Within rigid-ion Morse (force field), polar orthorhombic O2Zr (-3.6% biaxial strain in the (100) plane) is found to have a strain energy per atom of 48.97 meV atom⁻¹ and a direction-averaged in-plane stress σ_ip (positive for tension) of -18.95 GPa.

orthorhombic K5MnO4 (Pmn21) was studied in PBE+U, where its maximum spin magnetic moment on a single atom equals 3.790 Bohr magnetons.

monoclinic Si4TaTi (C2/m) (+1% biaxial strain in the (001) plane) was studied in DFT (PBE), where its DOS near E_F (about ±0.4 eV) equals 0.415 states/eV per atom.

BaCaTi2O6 (P4/mmm) (-0.5% uniaxial strain along [110]) was studied in DFT (r2SCAN), where its calculated smallest direct gap equals 2.478 eV.

tetragonal Br4FNa5 (I4/mmm) was studied in SevenNet-0 (machine-learned potential), where its bulk modulus K equals 23 GPa.

Within LAK, M'-type LuO4Ta (+1.5% uniaxial strain along [010]) is found to have a harmonic mean of the directional hole effective masses of 2.523 m_e.

Within PET-OMat-S (machine-learned potential), alpha-N4Si3 (-1% biaxial strain in the (0001) plane) is found to have a strain energy per atom of 3.167 meV atom⁻¹ and a direction-averaged in-plane stress σ_ip (positive for tension) of -4.771 GPa.

MgZn3O4 (Pm) (+1.5% shear strain between [100] and [001]) was studied in HSE06@PBE, where its calculated smallest direct gap equals 3.001 eV. In the lab, MgZn3O4 (alloy, P63mc) shows a band gap of 3.83 eV (film, optical absorption).

hexagonal BaI2PY (P-6m2) (at 6 GPa) was studied in PBE0, where its calculated electronic band gap equals 1.65 eV.

InGaO3 (R3c) (+1.5% biaxial strain in the (11-20) plane) was studied in PW91 (remark: doubtful), where its harmonic mean of the directional hole effective masses equals 1.528 m_e.

Within HSE06@PBE, orthorhombic AsGa2P (Pmn21) (-2% biaxial strain in the (001) plane) is found to have a calculated smallest direct gap of 2.013 eV. In experiments on GaP0.5As0.5 (alloy, F-43m), the smallest direct gap is 2.04 eV (polycrystal, 1e+17 carriers per cm³, 300 K, electroreflectance).

AlGaO3 (R32) was studied in PBE0@PBE, where its calculated electronic band gap equals 6.22 eV. As measured, AlGaO3 (alloy, R-3c) has a band gap of 6.45 eV (film, XPS energy-loss onset).

Within DFT (PBEsol), tetragonal CoGeNiSi (P4mm) is found to have a mean atomic volume of 11.8 A^3/atom.

Within DFT (PBE), orthorhombic Au2Cu2In3Sn (Pmm2) (+2% biaxial strain in the (010) plane) is found to have a direction-averaged in-plane stress σ_ip (positive for tension) of 0.787 GPa.

Within DFT (PBEsol), orthorhombic AgCa2Sn (Amm2) (-2.4% uniaxial strain along [001], other dimensions held) is found to have an average distance from each atom to its closest neighbor of 3.058 Å, a minimum first-shell distance around Sn of 2.947 Å and a longest Sn–neighbour distance in the first coordination sphere of 3.185 Å.

cubic STaTe (F-43m) was studied in DFT (PBE) (remark: doubtful), where its DOS near E_F (about ±0.4 eV) equals 0.633 states/eV per atom.